Formula  Space group  System  Functional  Remark  Calculated minimum direct band gap [eV]  measured
(11-20)-oriented MgPbSSe surface  P-6m2, #187  3.9 Å film  GGA-PBEsol  -  2.037  -
CdZn3Se2Te2  R3m  (11-20) surface, 10.5 Å film  HISS  -  2.662  -
PtN2  -  film with its surfaces parallel to the (001) planes, about 12 Å thick, with As for the outermost N  TM  doubtful: the gap is so narrow that the bands may be crossed or inverted  0.200  -
SnAs  R3m, #160  2D sheet, 1 layer  rMS-RPBEl  -  1.458  -
(11-20)-oriented BeZn4S3Te2 surface  R3m, #160  5.9 Å film  HSE06 hybrid DFT  -  2.564  -
CaMg2PBi  P3m1, #156  -  r2SCAN meta-GGA  -  1.198  -
Ba2AuSb  Fm-3m, #225  -  optB86b-vdW  -  0.954  -
SrZnO2  R-3m  (11-20) surface, 7.6 Å film  vdW-DF-cx  -  2.343  SrZnO2 (Pnma): band gap 3.95 eV (nanostructure, optical absorption edge)
CdSnS2  P63mc  -  GGA-PBEsol  -  1.343  -
WSeTe  Pmmn, #59  2D sheet, 1 layer  HISS  -  1.707  -
(010)-oriented HgTl2SnI4 surface  C2/m, #12  4.6 Å film  HSE12s  -  2.916  -
In2PbF4  I4/mmm  sheet, 3 layers  HISS+SOC  -  2.431  -
(010)-oriented GaO surface  Immm, #71  7.9 Å film  HISS  -  3.895  -
(100)-oriented NaAuO2 surface  Cmcm, #63  7.2 Å film  HISS  -  4.172  -
(11-20)-oriented RbSbTe2 surface  R3m, #160  8.9 Å film  WC  -  1.263  -
Al2Si2O7  P21/c, #14  -  HSE06 hybrid DFT  -  7.119  -
Mo2SSeTe2  Cm, #8  2D sheet, 3 layers  HSE06+D3  -  1.439  -
(001)-oriented K5AuI4 surface  I4/mmm, #139  17.3 Å film  HSEsol  -  3.576  -
Ag2SnSe3  Cmc21  (010) surface, 11.0 Å film  HSE06 hybrid DFT  -  1.376  -
(010)-oriented SbGaS2Te surface  Cc, #9  18.6 Å film  r2SCAN meta-GGA  -  1.230  -
(100)-oriented Ba5SSe4 surface  Immm, #71  6.9 Å film  HISS  -  2.171  -
BiSb3Se4Te2  Cm, #8  2D sheet, 3 layers  r²SCAN+D3(BJ)  -  0.786  -
Pb3S2Te  C2/c  -  HSE06 hybrid DFT  -  1.017  -
As  P-3m1, #164  2D sheet, 2 layers  HSE06+D3(BJ)  -  2.286  bulk As (black arsenic, Cmce): band gap 0.3 eV (direct, bulk)
Li4UO5  I4/m  -  PBEsol+SOC  -  1.783  -
(010)-oriented InAlTe3 surface  Cc, #9  6.4 Å film  HSE06 hybrid DFT  -  1.904  -
KLuO2  R-3m  (11-20) surface, 5.0 Å film  r2SCAN meta-GGA  -  2.011  -
Na2H6PtO6  P-3, #147  2D sheet, 2 layers  HSE06+D3  -  4.827  -
(100)-oriented Ba2SeTe surface  Pmmn, #59  11.9 Å film  GGA-PBEsol  -  1.308  -
(11-20)-oriented Cd4ZnSTe4 surface  R3m, #160  8.9 Å film  HSE06 hybrid DFT  -  2.236  -
Sb6S3Se2Te4  Cm, #8  2D sheet, 2 layers  HSE06+D3  -  0.822  -
CsPb2F5  I4/mmm, #139  -  DFT-LDA  -  3.666  -